Computed values

When Cr2PBr2I [Pmm2] (spins ferromagnetic) is calculated with LDA, the electronic DOS in a window of about ±0.2 eV centered on the Fermi energy is 0.332 states/eV per atom, the spin polarization near the Fermi level is 98.94 % and the largest local magnetic moment (spin contribution) is 3.005 μB.
When perovskite MgGeO3 [Pnma] (+0.5% biaxial strain in the (001) plane) is calculated with SevenNet-l3i5 (machine-learned potential), the V/N is 9.6 A^3/atom. Measurements on unstrained MgGeO3 (C2/c) find a volume of 10.88 Å³/atom (293 K, diffraction).
When SnGeS2 [P1] is calculated with vdW-DF-C09, the heat of formation is -0.65 eV per atom.
We ran r²SCAN on Pd4AuAgSn4 [Pm] and found that its theoretical band gap Eg is 0.00 eV.
When a 2D slab of ZrVSe2Te2 is calculated with LDA (remark: doubtful), the vacuum work function is 4.94 eV.
When Hf2Co3Pt3B2 [P4mm] (in the unit cell of Hf2Rh3Pt3B2) is calculated with PBE, the avg. NN distance rNN is 2.227 angstrom and the mean first-shell distance at the Co site is 1.988 angstrom.
We ran PBE+D3(BJ) on Ga2AlB3N6 [P-6] and found that its CBM effective mass is 0.47 m₀.
We ran r²SCAN on Sr2OBr2 [Cmmm] and found that its calculated density is 4.361 g/cm³, its avg. NN distance rNN is 2.795 angstrom, its lattice parameter a is 5.500 angstrom, its unit-cell parameter b is 13.62 angstrom, its cell length c is 3.568 angstrom and its avg. NN distance at the Br site (12 neighbors) is 3.458 angstrom.
When hexagonal Na3P is calculated with PBE, the V/N is 23.6 A^3/atom. As measured, Na3P (P63/mmc) has a volume of 23.32 Å³/atom (165 K, diffraction).
When CuPt-ordered In2PAs [R3m] is calculated with HSEsol, the theoretical band gap Eg is 0.76 eV.
We ran LDA on a 2D slab of SnSSe and found that its electron affinity (EA) is 5.42 eV.
We ran PBEsol on CoIr [P-3m1] and found that its magnetic moment is 0.81 μB/atom.
When rutile TiO2 (biaxial ε∥ = -0.75%, (001) plane) is calculated with HSEsol, the theoretical band gap Eg is 3.36 eV. When unstrained TiO2 (rutile, P42/mnm) is measured, the band gap is 3.01 eV.
We ran PBEsol on Li2TaSbO6 [R3] and found that its hole effective mass mh* harmonically averaged over directions is 2.132 m₀.
We ran mBJ on Hf3ZrO8 [P1] and found that its theoretical minimum direct band gap is 5.242 eV.
When LiBiO3 [R-3c] (-1% biaxial strain in the (0001) plane) is calculated with PBE, the lattice parameter a is 5.398 angstrom, the cell length c is 14.58 angstrom, the calculated density is 7.145 g/cm³, the avg. NN distance rNN is 1.946 angstrom, the shortest bond length from Bi to its first coordination sphere is 2.132 angstrom and the first-shell Bi bond distance (max.) is 2.132 angstrom.